We ran SevenNet-0 (machine-learned potential) on SbYZr (I4/mmm) and found that its volume per atom is 25.5 Å³ per atom.
When Br4Rb2Zn (I4/mmm) is calculated with r2SCAN, the volume per atom is 33.6 Å³ per atom. Measurements on Br4Rb2Zn (Pna21) find a volume of 35.64 Å³/atom (diffraction).
When ordered MgS0.25Se0.25Te0.5 (R3m) is calculated with r2SCAN, the volume per atom is 28.9 Å³ per atom.
We ran PET-OMAD-S+D3(BJ) (machine-learned potential) on MgHg2Zn3S6 (P3m1) and found that its volume per atom is 21.0 Å³ per atom.
When BiCa4ClTe2 (I4/mmm) is calculated with r2SCAN, the volume per atom is 31.6 Å³ per atom.
We ran r2SCAN on BrCd3I2P (Pm) (+0.75% uniaxial strain parallel to [010]) and found that its volume per atom is 35.6 Å³ per atom.
We ran WC on PbS5Sr4 (I4/mmm) and found that its volume per atom is 26.7 Å³ per atom.
We ran PET-OMat-S+D3(BJ) (machine-learned potential) on ordered In0.5Ga0.5P0.5As0.5 (Pmm2) (-2.4% uniaxial strain parallel to [001]) and found that its volume per atom is 24.0 Å³ per atom.
We ran r2SCAN on Zn3SeTe2 (Imm2) and found that its volume per atom is 26.5 Å³ per atom.
We ran PET-OMat-S (machine-learned potential) on ordered Mg0.25Cd0.25Hg0.25Zn0.25O (Cm) and found that its volume per atom is 14.8 Å³ per atom.
When AlInN3Sc (P3m1) (-1.5% uniaxial strain parallel to [1-100]) is calculated with r2SCAN, the volume per atom is 10.7 Å³ per atom.
We ran PET-MAD-S 1.6 (machine-learned potential) on HKS (I4mm) and found that its volume per atom is 25.1 Å³ per atom.
We ran r2SCAN on ordered V2In0.5Ga0.5 (C2/m) and found that its volume per atom is 14.8 Å³ per atom.
When NbO (Pm-3m) (pressure: 5 GPa) is calculated with r²SCAN+D3(BJ), the volume per atom is 12.2 Å³ per atom. Experimentally, NbO (Pm-3m) at ambient pressure has a volume of 12.44 Å³/atom (diffraction).
When RbScO2 (P63/mmc) (at 6 GPa) is calculated with r2SCAN, the volume per atom is 13.9 Å³ per atom. Measurements on RbScO2 (P63/mmc) at ambient pressure find a volume of 14.63 Å³/atom (diffraction).
We ran BEEF-vdW on AuAgCl6 (R-3) and found that its volume per atom is 26.1 Å³ per atom.
When AlPt2Zn (P4/mmm) is calculated with PBEsol, the volume per atom is 14.1 Å³ per atom.
We ran PBEsol on Al4As4Ga2NP (Cm) and found that its volume per atom is 19.9 Å³ per atom.
We ran rev-vdW-DF2 on GePd3Sr2 (R-3m) and found that its volume per atom is 20.3 Å³ per atom.
We ran r2SCAN on In6GaP4As3 (R3m) and found that its volume per atom is 26.1 Å³ per atom.
When ordered SbSeBr0.25Cl0.75 (Cm) is calculated with r²SCAN+D3(BJ)-ATM, the volume per atom is 28.8 Å³ per atom.
When AgIr2Zn3 (Cmmm) is calculated with r2SCAN, the volume per atom is 14.0 Å³ per atom.
We ran r2SCAN on ordered BaS0.2Se0.8 (Immm) (+1.6% uniaxial strain parallel to [010]) and found that its volume per atom is 36.4 Å³ per atom.
We ran PET-OMat-S (machine-learned potential) on HfTe (Pnma) and found that its volume per atom is 24.0 Å³ per atom.